{"formula": "Sn6NiCoFe4", "sg": "#71", "xc": "GGA-PBEsol", "bulk elastic modulus [GPa]": 134}
{"formula": "Ti2TaCu6", "sg": "P6/mmm", "xc": "PET-MAD-S 1.6 (machine-learned potential)", "bulk elastic modulus [GPa]": 138}
{"formula": "MnRuNiAl", "sg": "F-43m", "xc": "GGA-PBEsol", "bulk elastic modulus [GPa]": 205}
{"formula": "Co5Ba5O14", "sg": "#164", "xc": "GGA-PBEsol", "bulk elastic modulus [GPa]": 116}
{"formula": "NiCoB2", "sg": "#26", "xc": "GGA-PBEsol", "bulk elastic modulus [GPa]": 305}
{"formula": "CrSc2H6", "sg": "#225", "xc": "PET-OMat-S+D3(BJ) (machine-learned potential)", "bulk elastic modulus [GPa]": 108}
{"formula": "SnFeRuZr", "sg": "#216", "xc": "MACE-MPA-0 (machine-learned potential)", "bulk elastic modulus [GPa]": 179}
{"formula": "Cd3LiCsO4", "sg": "#8", "xc": "MACE-MPA-0 (machine-learned potential)", "bulk elastic modulus [GPa]": 59}
{"formula": "InGa3BP5", "sg": "R3m", "xc": "PET-MAD-S 1.6+D3(BJ) (machine-learned potential)", "bulk elastic modulus [GPa]": 89}
{"formula": "half-Heusler PtTiGe", "sg": "#216", "xc": "GGA-PBEsol", "bulk elastic modulus [GPa]": 167}
{"formula": "zinc-blende MgSe", "xc": "WC", "bulk elastic modulus [GPa]": 48, "measured": "MgSe (Fm-3m): bulk modulus = 62.8 GPa (powder, energy-dispersive X-ray diffraction under pressure)"}
{"formula": "BiIr2O6", "sg": "#162", "xc": "GGA-PBEsol", "remark": "not the ground state", "bulk elastic modulus [GPa]": 139}
{"formula": "ordered PbSbO2I0.5Cl0.5", "sg": "#38", "xc": "r²SCAN", "bulk elastic modulus [GPa]": 41}
{"formula": "RbVN2", "sg": "Fd-3m", "xc": "AM05", "bulk elastic modulus [GPa]": 109}
{"formula": "Ca4H6BrCl", "sg": "#12", "xc": "PET-OMat-S (machine-learned potential)", "bulk elastic modulus [GPa]": 43}
{"formula": "ordered Sn4As3Se0.5S0.5", "sg": "#71", "xc": "GGA-PBEsol", "bulk elastic modulus [GPa]": 69}